{"compound": "Ga3PtSm", "space_group": "I-4m2, tetragonal", "method": "DFT-PBE", "formation enthalpy [eV atom⁻¹]": -0.7}
{"compound": "yttrium orthoaluminate", "space_group": "R-3c, rhombohedral", "system": "+0.5% uniaxial strain along [0001]", "method": "DFT-PBEsol", "average volume per atom [Å^3/atom]": 10, "experimental value": "unstrained YAlO3 (P63/mmc): volume 12.34 Å³/atom (diffraction)"}
{"compound": "ScGa2InN4", "space_group": "P3m1, trigonal", "system": "-1% uniaxial strain along [0001]", "method": "CHGNet 0.3.0 (machine-learned potential)", "strain energy Es [meV atom⁻¹]": 0.682, "uniaxial stress (+ tensile, − compressive) [GPa]": -1.442}
{"compound": "GaN5O14", "space_group": "I-4, tetragonal", "system": "+4.5% biaxial strain in the (001) plane, other dimensions held", "method": "HSE06@PBE", "calculated VBM–CBM gap [eV]": 3.7}
{"compound": "tetragonal calcium titanium oxide perovskite", "system": "+2% biaxial strain in the (001) plane", "method": "DFT-PBE", "calculated minimum direct band gap [eV]": 2.189, "experimental value": "unstrained CaTiO3 (orthorhombic perovskite, Pnma): smallest direct gap 3.5 eV (Gamma-Gamma, approximate)"}
{"compound": "FeNi", "space_group": "Pm-3m, cubic", "method": "DFT-PBE", "magnetization M [μB/atom]": 1.7, "experimental value": "FeNi (alloy, Fm-3m): saturation moment per atom 1.64 μB (magnetic induction)"}
{"compound": "HgCd5Se2Te4", "space_group": "P3m1, trigonal", "method": "MS2", "remark": "doubtful: it includes the strain energy of another functional's geometry", "formation enthalpy [eV atom⁻¹]": -0.4}
{"compound": "Na2PtO2", "space_group": "Immm", "system": "+1.2% biaxial strain in the (001) plane", "method": "DFT-PBEsol", "remark": "doubtful", "direction-averaged hole mass mh (harmonic mean) [m_e]": 2.376}
{"compound": "Sb2SiO5", "space_group": "Cmc21, orthorhombic", "method": "mBJ", "direction-averaged hole mass mh (harmonic mean) [m_e]": 2.165}
{"compound": "Mo2S2SeTe", "space_group": "P3m1, trigonal", "system": "+3% biaxial strain in the (0001) plane", "method": "HSE06@PBE", "calculated VBM–CBM gap [eV]": 0.6}
{"compound": "aluminum nitride", "space_group": "P63/mmc, hexagonal", "method": "DFT (LDA)", "average volume per atom [Å^3/atom]": 8, "experimental value": "AlN (P63mc): volume 10.43 Å³/atom (diffraction)"}
{"compound": "CHfSiO6", "space_group": "P1, triclinic", "method": "DFT-PBE", "electron effective mass [m_e]": 1.91}
{"compound": "AlMn3C", "space_group": "Pm-3m, cubic", "system": "no spin", "method": "DFT-PBE", "remark": "doubtful: it includes the strain energy of another functional's geometry", "energy difference ΔE with respect to the ferromagnetically initialised state [meV per Mn atom]": 202.3}
{"compound": "cubic rubidium hexaiodoplatinate", "system": "+3% biaxial strain in the (001) plane", "method": "DFT-r2SCAN", "average volume per atom [Å^3/atom]": 42, "experimental value": "unstrained Rb2PtI6 (Fm-3m): volume 39.20 Å³/atom (diffraction)"}
{"compound": "TlVW2O8", "space_group": "Imma", "method": "PBE+U", "length of lattice vector a [Å]": 7.374, "unit-cell parameter b [Å]": 8.304, "cell parameter along the c axis [Å]": 10.14}
{"compound": "GeC3O8", "space_group": "C2, monoclinic", "system": "+1% uniaxial strain along [100]", "method": "DFT-r2SCAN", "average volume per atom [Å^3/atom]": 9}
{"compound": "rutile stannic oxide", "space_group": "P42/mnm, tetragonal", "system": "+3.38% shear strain between [100] and [001]", "method": "rigid-ion Morse (force field)", "strain energy Es [meV atom⁻¹]": 5.353, "shear component of the stress tensor [GPa]": 4.239}
{"compound": "ZrPtS4", "space_group": "P2/m", "system": "-3% biaxial strain in the (100) plane", "method": "PBE+rVV10L", "calculated minimum direct band gap [eV]": 0.712}
{"compound": "α-cristobalite silicon dioxide", "space_group": "P41212, tetragonal", "method": "DFT-PBEsol", "electron effective mass [m_e]": 0.54, "experimental value": "SiO2 (amorphous): electron mass 0.5 m_e (film, tunnelling effective mass, thermally grown thin oxide, Fowler-Nordheim tunnelling)"}
{"compound": "CdPbSTe", "space_group": "R3m", "method": "DFT-r2SCAN", "remark": "without LO-TO splitting", "maximum zone-center phonon frequency (no LO-TO splitting) [cm-1]": 181}
{"compound": "Ta2SiS2", "space_group": "R-3m, rhombohedral", "method": "DFT-PBE", "D(E) averaged from about 0.2 eV below to about 0.2 eV above EF [states/eV per atom]": 0.336}
{"compound": "WSnNa2O6", "space_group": "R-3, rhombohedral", "system": "+1.5% biaxial strain in the (0001) plane", "method": "DFT-PBEsol", "length of lattice vector a [Å]": 5.572, "cell parameter along the c axis [Å]": 13.39, "mass density [g cm⁻³]": 6.151, "mean NN distance [Å]": 2.036, "minimum first-shell coordination distance d_min of Na [Å]": 2.416, "longest Na bond length in the first coordination shell [Å]": 2.416}
{"compound": "VHfN2", "space_group": "Imm2, orthorhombic", "method": "PET-OMat-S (machine-learned potential)", "remark": "without LO-TO splitting", "maximum zone-center phonon frequency (no LO-TO splitting) [cm-1]": 632}
{"compound": "Co4Na3Ge4", "space_group": "I-43m, cubic", "method": "DFT-PBE", "magnetization M [μB/atom]": 0.0}